Simulation summary

r2SCAN predicts that Mg2Co2Ge (space group P4/mbm) (remark: doubtful) has a Voigt–Reuss–Hill shear modulus of 54.76 GPa, an isotropic Young's modulus in the Voigt–Reuss–Hill (VRH) scheme of 140.4 GPa, an elastic modulus C11 of 199.1 GPa, an elastic modulus C12 of 123.1 GPa, an elastic modulus C13 of 46.32 GPa and an elastic modulus C33 of 164.6 GPa.
r2SCAN+D3(BJ) gives C4H10N4O2 (space group P-1) (remark: doubtful: the cell isn't fully relaxed) a calculated minimum direct band gap of 5.551 eV.
r2SCAN+SOC predicts that Ru2Pd3Pt3 (space group C222) has a calculated E_gap of 0.00 eV.
rVV10 predicts that gray As (at 1 gigapascals) has a volume per atom of 23.1 Å^3/atom. Experimentally, As (R-3m) at ambient pressure has a volume of 21.52 Å³/atom (299 K, diffraction).
PBEsol gives Y4Co4InGa (space group C2) (no spin) a volume per atom of 18.4 Å^3/atom.
MS-PBEl gives Mg2Fe3Ga (space group R-3m) a net magnetization of 1.15 μ_B/atom.
r2SCAN predicts that Ti8LiPdZn2 (space group I4/mmm) has a density ρ of 5.391 g cm⁻³, an average distance from each atom to its closest neighbor of 2.766 angstrom, a lattice parameter along the a axis of 4.196 angstrom, a lattice parameter c of 21.94 angstrom and a mean bond length between the Li site and its 12 nearest neighbours of 2.858 angstrom.
PBEsol gives Hf4MnRh3 (space group P4/mmm) (+1.6% uniaxial strain along [110]) a DOS near EF (about ±0.2 eV) of 0.656 states/eV per atom, an E_strain of 1.331 meV per atom and a uniaxial normal stress (compression negative) of 1.512 GPa.
LDA gives Bi2O2Se (space group I4/mmm) (-1.5% [100] uniaxial strain) an E_strain of 1.687 meV per atom and a uniaxial normal stress (compression negative) of -1.924 GPa.
PBEsol predicts that MoPd3 (space group Pm-3m) has a DOS near EF (about ±0.4 eV) of 1.069 states/eV per atom and a largest single-site spin moment (m_max) of 1.446 Bohr magnetons.
HSE06 predicts that MgZn3W4O16 (space group C2) has a calculated minimum direct band gap of 4.482 eV.
BEEF-vdW gives Mg8Cu5AuGe2 (space group C2/m) a DOS near EF (about ±0.4 eV) of 0.294 states/eV per atom.
revTPSS gives Mo4GaGeC2 (space group P-6m2) a DOS near EF (about ±0.2 eV) of 0.530 states/eV per atom.
PBEsol gives Al2SSe2 (space group I41md) a CBM effective mass of 0.38 m0.
PBEsol predicts that AgAlO2 (space group R3m) has a heat of formation of -1.60 eV/atom.
HSE03 predicts that MnNi4Au (space group P-1) (at the lattice parameters of MnPd4Au) has a DOS near EF (about ±0.4 eV) of 0.355 states/eV per atom, a degree of spin polarisation around EF of -17.79 % and a largest single-site spin moment (m_max) of 4.533 Bohr magnetons.